formula & space group & case & theory & remark & atomic volume [Å^3/atom] & experiment \\
\hline
MnCoSi & Cm, no. 8 & - & SevenNet-l3i5 (machine-learned potential) & not the ground state & 10.9 & MnCoSi (Pnma): volume 12.27 Å³/atom (diffraction) \\
Ga2AlB2P5 & R3m, no. 160 & ordered, space group R3m, 43% unlike pairs & DFT (r2SCAN) & - & 16.8 & - \\
Ga4Al3P6As & R3m & - & PET-OMAD-S (machine-learned potential) & - & 20.6 & - \\
PbSn2ZnS4 & Pmm2, no. 25 & - & DFT-LDA & - & 22.3 & - \\